Ho2CoGa8 (P4/mmm): calculated and measured properties

Lattice constant a. In the lab it is 4.219 Å (tetragonal Ho2CoGa8 type, 300 K, powder XRD). Calculations give 4.231 Å with PBE.

Lattice constant c. In the lab it is 10.994 Å (tetragonal Ho2CoGa8 type, 300 K, powder XRD). Calculations give 11.1 Å with PBE.